* cubic perovskite caesium lead bromide: DFT-LDA cell volume per atom 38.5 A^3/atom [observed: volume = 40.45 Å³/atom (diffraction)]
* Al6NiRh5 [Cmmm]: HSE06 hybrid DFT cell volume per atom 12.9 A^3/atom
* cubic caesium lead triiodide: DFT-LDA cell volume per atom 46.6 A^3/atom [observed: CsPbI3 (Pnma): volume = 47.46 Å³/atom (295 K, diffraction)]
* Pb2Y [Cmcm]: MACE-MPA-0 (machine-learned potential) cell volume per atom 29.1 A^3/atom [observed: volume = 27.77 Å³/atom (diffraction)]